{"compound": "tetragonal FeCo5", "space_group": "#123", "method": "rev-vdW-DF2", "net magnetic moment μ [Bohr magnetons per atom]": 1.7}
{"compound": "MnRuP4", "space_group": "P2/m", "method": "SCAN", "net magnetic moment μ [Bohr magnetons per atom]": 0.2}
{"compound": "FeNi2", "system": "(001) film, about 9 Å thick, with Mn for the outermost Fe", "method": "HSE", "net magnetic moment μ [Bohr magnetons per atom]": 1.7}
{"compound": "tetragonal Cs2MnF2Cl4(100) slab", "space_group": "#139", "system": "film thickness 10.3 Å", "method": "GGA-PBEsol", "net magnetic moment μ [Bohr magnetons per atom]": 0.3}
{"compound": "rhombohedral CoNi4(10-11) slab", "space_group": "#166", "system": "film thickness 6.3 Å", "method": "GGA-PBEsol", "net magnetic moment μ [Bohr magnetons per atom]": 0.9}
{"compound": "tetragonal La2Fe2O3S2", "space_group": "#139", "method": "HSE", "net magnetic moment μ [Bohr magnetons per atom]": 0.9}
{"compound": "TlCoCl3", "space_group": "P63/mmc", "system": "(10-10) surface, 17.6 Å film", "method": "HSE", "net magnetic moment μ [Bohr magnetons per atom]": 0.6}
{"compound": "rhombohedral RuCoNi2(10-10) slab", "space_group": "#166", "system": "film thickness 5.1 Å", "method": "GGA-PBEsol", "net magnetic moment μ [Bohr magnetons per atom]": 0.8}
{"compound": "FeAuZn", "space_group": "P4/nmm", "system": "(001) surface, 9.5 Å film", "method": "HSE12s", "net magnetic moment μ [Bohr magnetons per atom]": 1.0}
{"compound": "rhombohedral MgVN2", "space_group": "#166", "method": "HISS", "net magnetic moment μ [Bohr magnetons per atom]": 0.2}
{"compound": "orthorhombic MnFe2Ni3(110) slab", "space_group": "#38", "system": "film thickness 3.7 Å", "method": "BLYP", "net magnetic moment μ [Bohr magnetons per atom]": 1.9}
{"compound": "orthorhombic FeCoNi3(010) slab", "space_group": "#63", "system": "film thickness 17.3 Å", "method": "GGA-PBEsol", "net magnetic moment μ [Bohr magnetons per atom]": 1.3}
{"compound": "CoCu2Al4", "space_group": "Cm", "system": "(010) surface, 4.1 Å film", "method": "HSE", "net magnetic moment μ [Bohr magnetons per atom]": 0.3}
{"compound": "orthorhombic USSe", "space_group": "#62", "method": "r²SCAN", "net magnetic moment μ [Bohr magnetons per atom]": 0.7, "measured": "net moment 0.363 μB/atom (at 2 K, by SQUID magnetometry, on a single crystal)"}
{"compound": "cubic UN", "method": "GGA-PBEsol", "net magnetic moment μ [Bohr magnetons per atom]": 0.5}
{"compound": "tetragonal Fe3IrAl4", "space_group": "#123", "method": "GGA-PBEsol", "net magnetic moment μ [Bohr magnetons per atom]": 0.2}
{"compound": "tetragonal U2Co2Sn(100) slab", "space_group": "#127", "system": "film thickness 7.2 Å", "method": "DFT-LDA", "net magnetic moment μ [Bohr magnetons per atom]": 0.5}
{"compound": "monoclinic TiTaO4(010) slab", "space_group": "#13", "system": "film thickness 5.6 Å", "method": "GGA-PBEsol", "net magnetic moment μ [Bohr magnetons per atom]": 0.2}
{"compound": "CuC4N2H4Cl2", "space_group": "C2/m", "method": "BEEF-vdW", "net magnetic moment μ [Bohr magnetons per atom]": 0.1}
{"compound": "trigonal InMnGaF6(11-20) slab", "space_group": "#149", "system": "film thickness 10.9 Å", "method": "HSE", "net magnetic moment μ [Bohr magnetons per atom]": 0.6}
{"compound": "HfMnAu4", "space_group": "P4/mmm", "method": "HSE", "net magnetic moment μ [Bohr magnetons per atom]": 0.7}
{"compound": "tetragonal Fe3PtNi2(110) slab", "space_group": "#123", "system": "film thickness 3.6 Å", "method": "DFT-LDA", "net magnetic moment μ [Bohr magnetons per atom]": 1.8}
{"compound": "orthorhombic MnGe2", "space_group": "#69", "method": "HSE", "net magnetic moment μ [Bohr magnetons per atom]": 0.9}
{"compound": "PuTe2", "space_group": "P4/nmm", "method": "GGA-PBEsol", "net magnetic moment μ [Bohr magnetons per atom]": 1.7}
{"compound": "rhombohedral PtPd2Ni4(11-20) slab", "space_group": "#160", "system": "film thickness 5.3 Å", "method": "GGA-PBEsol", "net magnetic moment μ [Bohr magnetons per atom]": 0.6}
{"compound": "Hf5MnFe4", "space_group": "P4/mmm", "method": "r²SCAN", "net magnetic moment μ [Bohr magnetons per atom]": 0.0}
{"compound": "hexagonal U2Co3Si(10-10) slab", "space_group": "#194", "system": "film thickness 8.7 Å", "method": "PBEsol+SOC", "net magnetic moment μ [Bohr magnetons per atom]": 0.2}
{"compound": "BaGdO3", "space_group": "R-3c", "method": "HSE", "net magnetic moment μ [Bohr magnetons per atom]": 1.2}
{"compound": "TaVCrCo", "space_group": "I4/mmm", "method": "GGA-PBEsol", "net magnetic moment μ [Bohr magnetons per atom]": 0.2}
{"compound": "tetragonal KMoPO5Cl(100) slab", "space_group": "#129", "system": "film thickness 12.9 Å", "method": "DFT-LDA", "net magnetic moment μ [Bohr magnetons per atom]": 0.1}
{"compound": "monoclinic Fe2Hf3Si4(010) slab", "space_group": "#12", "system": "film thickness 3.9 Å", "method": "HSEsol", "net magnetic moment μ [Bohr magnetons per atom]": 0.5}
{"compound": "orthorhombic CuFeCoSnGe", "space_group": "#51", "method": "vdW-DF2", "net magnetic moment μ [Bohr magnetons per atom]": 0.3}